DFT results

## Na3LuCl6 in R-3
PBEsol results
lowest optical-branch frequency at the BZ center (negative for an imaginary mode): 73.25 cm-1
average ε∞: 2.705
direction-averaged n(0): 1.645
ne − no: 0.040

## niobium gallium carbide MAX phase in P63/mmc
revTPSS results
cell volume per atom: 14.4 Å³ per atom

## AsS2 in P-3m1
LDA results
bulk modulus K: 48 GPa

## AuBi in P63/mmc
r2SCAN results
theoretical density: 13.14 g/cm^3
average nearest-neighbor distance: 2.899 Å
length of lattice vector a: 4.602 Å
unit-cell edge length c: 5.593 Å
average distance from the Bi site to its 6 nearest neighbors: 3.002 Å

## Mn2Fe3Co2 in Cm, strained +1.8% in shear between [010] and [001]
PBEsol results
density of electronic states g(E) within roughly 0.2 eV on either side of the Fermi level: 1.502 states/eV per atom
spin polarization near the Fermi level: 13.01 %
largest local spin magnetic moment μ_spin: 2.266 Bohr magnetons
strain energy per atom: 0.915 meV per atom
shear stress τ: 1.500 GPa

## MoRh4Cu in I422
PET-OMat-S (machine-learned potential) results
cell volume per atom: 14.6 Å³ per atom

## gamma-nickel orthosilicate, under 20 GPa
PBEsol+DMFT results
maximum dynamically screened moment of a d shell in the paramagnetic state: 1.857 Bohr magnetons
largest instantaneous d-electron local moment: 1.894 Bohr magnetons

## γ-MnS in P63mc, spins parallel
BLYP results
largest local spin magnetic moment μ_spin: 4.654 Bohr magnetons
experiment: MnS (wurtzite, P63mc): ordered moment 5 μB (for Mn)

## CuOF in C2/m, using the AgOF cell parameters
BEEF-vdW results
largest local spin magnetic moment μ_spin: 0.507 Bohr magnetons

## MgZnLa2In2 in C2/m
r2SCAN results
cell volume per atom: 27.7 Å³ per atom

## ZrIr2Au in P4/mmm
HSE06 results
density of electronic states g(E) within roughly 0.2 eV on either side of the Fermi level: 0.531 states/eV per atom
mean Fermi velocity ⟨vF⟩: 5.240 10⁵ m/s

## gallium(II) sulfide in P-3m1
LDA results
calculated energy band gap: 1.37 eV
experiment: GaS (phase not stated): band gap 2.5 eV (indirect, bulk)

## KTmS2 in R-3m
LDA+U results
remark: doubtful: the run may have ended in a false, metastable or unconverged electronic or spin state
calculated energy band gap: 0.00 eV

## TiRu6Al in Pmm2
HSE06 results
density of electronic states g(E) within roughly 0.2 eV on either side of the Fermi level: 0.534 states/eV per atom

## ordered Sc0.2Al0.8N in Immm, -3.6% biaxial strain parallel to (001)
HSE06 results
absorption edge at α = 10 μm⁻¹: 4.991 eV
reflectivity R(λ = 589 nm): 15.97 %
refractive index at 589 nm: 2.331
imaginary part of the refractive index at 589 nm: 0.000
refractive index at 193 nm: 2.718
imaginary part of the refractive index at 193 nm: 0.595
experiment: Sc0.2Al0.8N (wurtzite, P63mc): refractive index 2.124 (film, at 1550 nm, in the basal plane, prism coupling)

## γ-silicon nitride, +1.5% biaxial strain parallel to (111)
PBEsol results
cell volume per atom: 8.5 Å³ per atom
experiment: unstrained Si3N4 (P63/m): volume 10.39 Å³/atom (200 K, diffraction)